Computed values

According to r2SCAN+SOC, Mo1 W6 (space group I4/mmm, No. 139) has a DOS near E<sub>F</sub> (about ±0.2 eV) of 0.399 states/eV per atom.
According to DFT (LDA), the (10-10) surface of Ga6 Sc1 Y2 (space group P6/mmm, No. 191) (slab thickness = 6.3 Å) has a DOS near E<sub>F</sub> (about ±0.2 eV) of 0.779 states/eV per atom.
According to DFT (LDA), Co1 Se2 Ti3 Zr3 (space group P-62m, No. 189) has a DOS near E<sub>F</sub> (about ±0.4 eV) of 0.826 states/eV per atom.
According to vdW-DF-cx, BaSrGeO4 (space group P21/m) has a calculated largest energy gap near the Fermi level of 3.860 eV and a calculated highest occupied to lowest unoccupied eigenvalue gap of 3.860 eV.
According to DD-r2SCANH, the Na<sub>V</sub> defect in palmierite-type strontium orthovanadate (on 1 of 4 sublattice sites) (remark: doubtful: the cell's symmetry or starting geometry may have kept it from a lower structure) has a calculated largest energy gap near the Fermi level of 1.903 eV and a calculated highest occupied to lowest unoccupied eigenvalue gap of 0.000 eV. Measurements on undoped Sr3V2O8 (R-3m) find a band gap of 3.45 eV (powder, 295 K, UV-visible diffuse reflectance).
At the r2SCAN-L level, the Sb<sub>Ge</sub> defect (site 2 of 4) in Ge3 Nb3 Sc2 (space group Amm2, No. 38) (on 1 of 12 sublattice sites) (remark: doubtful: it includes the strain energy of another functional's geometry) shows a substitution energy of 0.48 eV.
At the DFT (r2SCAN) level, the (100) surface of ZrNb2VN4 (space group Imm2) (7.4 Å film) shows a vacuum work function of 3.77 eV.
At the vdW-DF-cx level, Cu2 La1 O2 S1 Sb1 Se1 (space group Imm2, No. 44) shows a harmonic average of the effective mass of holes over crystal directions of 1.044 m_e.